optB86b-vdW gives LiOH (P3112) a volume of 7 A^3/atom. Experimentally, LiOH (P4/nmm) has a volume of 9.08 Å³/atom (diffraction).
HSE06 gives the gallium aluminum oxide GaAlO$_3$ (P6$_3$/mmc, no. 194) a volume of 9 A^3/atom.
r²SCAN predicts that Ba2EuBiO6 (R-3) has a volume of 16 A^3/atom.
r²SCAN gives the rhodium tin germanide Rh$_3$Sn$_2$Ge$_2$ (I2$_1$3, no. 199) a volume of 17 A^3/atom.
r²SCAN gives SrCa2MoO6 (R3) (no spin) a volume of 14 A^3/atom.
r²SCAN predicts that CsIO$_3$ (R3m, no. 160) has a volume of 21 A^3/atom. Experimentally, it has a volume of 20.37 Å³/atom (296 K, diffraction).
r²SCAN predicts that intermetallic PrPd2In7 (#139) has a volume of 23 A^3/atom.
r2SCAN+rVV10 gives AgTlB$_2$Se$_4$ (P2/m, no. 10) a volume of 23 A^3/atom.
rev-vdW-DF2 gives the silver gold bromide AgAuBr$_4$ (C2/c, no. 15) a volume of 28 A^3/atom.
r²SCAN predicts that SmZnSn2 (P4/nmm) has a volume of 24 A^3/atom.
r2SCAN+rVV10 predicts that the copper chloride Cu$_3$Cl$_4$ (I$\bar{4}$2m, no. 121) has a volume of 20 A^3/atom.
r2SCAN+rVV10 gives CuCl2 (C2/c) a volume of 21 A^3/atom. In experiments on CuCl2 (C2/m), the volume is 21.92 Å³/atom (diffraction).
r²SCAN predicts that Na2UO4 (Pbam) has a volume of 14 A^3/atom. Measurements on Na2UO4 (Pccn) find a volume of 14.49 Å³/atom (diffraction).
r²SCAN predicts that intermetallic SmMn$_6$Sn$_6$ (P6/mmm, no. 191) has a volume of 20 A^3/atom.
r2SCAN+U predicts that CsFeMo2O8 (cesium iron molybdenum oxide) (#147) has a volume of 18 A^3/atom.
r²SCAN predicts that MnCrO3(OH) (Pm) has a volume of 8 A^3/atom.
r²SCAN gives intermetallic SrIrZn$_2$ (R$\bar{3}$m, no. 166) a volume of 20 A^3/atom.
LAK predicts that the strontium beryllium phosphide Sr$_2$BeP$_2$ (Ibam, no. 72) has a volume of 24 A^3/atom.
r²SCAN gives the rubidium titanium oxide Rb$_2$TiO$_3$ (Cmce, no. 64) a volume of 20 A^3/atom.
PBE0 predicts that Be2ThF8 (I-4) has a volume of 12 A^3/atom.
r²SCAN predicts that the thallium palladium sulfide Tl$_2$Pd$_3$S$_4$ (Fddd, no. 70) has a volume of 23 A^3/atom.
r²SCAN gives the iron fluoride FeF$_3$ (R32, no. 155) a volume of 13 A^3/atom. Experimentally, FeF3 (R-3c) has a volume of 12.98 Å³/atom (diffraction).
r2SCAN+U predicts that the yttrium manganese iron oxide Y$_2$MnFeO$_6$ (P31m, no. 157) has a volume of 12 A^3/atom.
r²SCAN predicts that the scandium magnesium boride ScMgB (P6$_3$/mmc, no. 194) has a volume of 17 A^3/atom.
r²SCAN gives the copper rhenium oxide CuReO$_4$ (Cc, no. 9) a volume of 17 A^3/atom.
r2SCAN+U gives Fe$_2$Sr$_3$O$_5$I$_2$ (I4/mmm, no. 139) a volume of 19 A^3/atom.
PBE predicts that BaBePH (P3m1) has a volume of 17 A^3/atom.
r²SCAN predicts that La3Ni (Pnma) has a volume of 30 A^3/atom.
r²SCAN gives Na2FeCrS4 (P2/c) a volume of 18 A^3/atom.
r²SCAN gives the cesium rhodium arsenide CsRh$_2$As$_2$ (I4/mmm, no. 139) a volume of 24 A^3/atom.
HSE06 gives ideal beta-cristobalite GeO$_2$ (Fd$\bar{3}$m, no. 227) a volume of 21 A^3/atom. Experimentally, GeO2 (P42/mnm) has a volume of 9.26 Å³/atom (diffraction).
r2SCAN0 gives CsLiSO4 (P21/c) a volume of 16 A^3/atom. Measurements on CsLiSO4 (Pnma) find a volume of 16.19 Å³/atom (diffraction).